First-principles data

## InGaAlP3 (space group P3m1), +1.5% shear strain between [0001] and [11-20]
PBEsol results
computed Eg: 1.1 eV

## TiNb2TaC4 (space group P2/m), +1.5% uniaxial strain along [100]
LAK results
computed Eg: 0.0 eV

## demicheleite-(Br) (bismuth sulfobromide), +3.6% uniaxial strain along [010]
r2SCAN+D3(BJ) results
computed Eg: 2.1 eV
experiment: unstrained BiSBr (Pnma): band gap 1.95 eV (experimental value quoted from Springer Materials)

## In2SbI (space group P63mc), +2% biaxial strain in the (0001) plane
PBE+D3(BJ) results
computed Eg: 0.7 eV

## NbW2Mo (space group Pmmm), +1.12% shear strain between [100] and [001]
PBEsol results
computed Eg: 0.0 eV

## zinc-blende ZnSe, +2% biaxial strain in the (001) plane
GLLB-SC results
computed Eg: 2.1 eV
experiment: unstrained ZnSe (F-43m): band gap 2.58 eV (298 K, direct)

## ordered Sc0.5Ga0.5N (space group R-3m), +1% biaxial strain in the (10-10) plane, other dimensions held
GW (G0W0@PBE) results
computed Eg: 2.6 eV

## Y3In2BN6 (space group P4mm)
BLYP results
computed Eg: 0.0 eV

## ReO3-type tungsten trioxide, -3% biaxial strain in the (110) plane
rSCAN results
computed Eg: 0.9 eV
experiment: unstrained WO3 (P21/c): band gap 2.6 eV

## Sr3HfTi2O9 (space group P4/mmm), -1.2% uniaxial strain along [001]
r2SCAN results
computed Eg: 2.3 eV

## ordered In0.75Al0.25N (space group P3m1)
GW (G0W0@PBEsol) results
computed Eg: 0.6 eV

## AlInB2Sb4 (space group P-4m2), +1% biaxial strain in the (110) plane
PBE results
computed Eg: 0.0 eV